GFN1-xTB (tight binding) gives ordered GaP0.5As0.5 (R3m) (R3m order with 38% unlike pairs) a cell volume per atom of 23 Å³ per atom. MACE-MPA-0 (machine-learned potential) gives MgSr4Li (I422) a cell volume per atom of 43 Å³ per atom. GGA-PBEsol gives ZrV (Pm-3m) (remark: not the ground state) a cell volume per atom of 18 Å³ per atom. r²SCAN gives ordered Sn0.1Si0.4Ge0.5 (I-4m2) (-3.6% biaxial strain in the (001) plane) a cell volume per atom of 22 Å³ per atom. LDA predicts that ordered In0.5Al0.5Sb (P3m1) (-1% uniaxial strain along [11-20]) has a cell volume per atom of 31 Å³ per atom. r²SCAN+D3(BJ) predicts that ordered Hg0.5Zn0.5S (P6_3mc) has a cell volume per atom of 22 Å³ per atom. WC gives Cd3STe2 (P-3m1) a cell volume per atom of 25 Å³ per atom. PET-MAD-S 1.6 (machine-learned potential) predicts that PbSi3C4 (Amm2) has a cell volume per atom of 12 Å³ per atom. LDA gives ordered In0.5Ga0.5P0.75As0.25 (R3m) a cell volume per atom of 23 Å³ per atom. r²SCAN predicts that NbIn2SbO8 (Cm) has a cell volume per atom of 14 Å³ per atom. Experimentally, unstrained Cu2S (P43212) has a volume of 15.02 Å³/atom (diffraction). LDA predicts that copper(I) sulfide (Cu2S) (Pn-3m) (-3% biaxial strain in the (001) plane) has a cell volume per atom of 19 Å³ per atom. When unstrained InAs (F-43m) is measured, the volume is 27.79 Å³/atom (diffraction). LDA gives indium arsenide (InAs) (-0.8% biaxial strain in the (001) plane) a cell volume per atom of 27 Å³ per atom. GGA-PBEsol predicts that ordered Na0.5Li0.5FeF3 (Amm2) has a cell volume per atom of 11 Å³ per atom. GGA-PBEsol predicts that Y2Se2Te (I-4m2) (at 2 GPa) has a cell volume per atom of 32 Å³ per atom. Experimentally, unstrained Ge2N2O (Cmc21) has a volume of 13.68 Å³/atom (diffraction). GGA-PBEsol predicts that Ge2N2O (Cmc2_1) (-0.5% biaxial strain in the (001) plane) has a cell volume per atom of 14 Å³ per atom. GGA-PBEsol predicts that AlAuTe2 (P3m1) has a cell volume per atom of 30 Å³ per atom.